Computed values

At the r2SCAN meta-GGA level, Ti2NbSi (Cmcm) shows a theoretical bandgap of 0.0 eV. At the r²SCAN+rVV10 level, AlBaGe (P$\bar{6}$m2) shows a theoretical bandgap of 0.0 eV. Experimentally, it has a band gap of 0 eV (a metal, no gap). According to r2SCAN meta-GGA, ZrTiC (Imma) has a theoretical bandgap of 0.0 eV. At the HSE06 hybrid DFT level, CdCl$_{4}$Na$_{2}$ (Pbam) shows a theoretical bandgap of 5.1 eV.